DFT results

Experiment gives CdSe (P63mc) a volume of 28.05 Å³/atom (diffraction). At the PBE level, wurtzite cadmium selenide shows a V/N of 29.6 Å³ per atom.

As measured, IrO2 (P42/mnm) has a volume of 10.68 Å³/atom (diffraction). At the PBE level, rutile iridium dioxide shows a V/N of 10.8 Å³ per atom.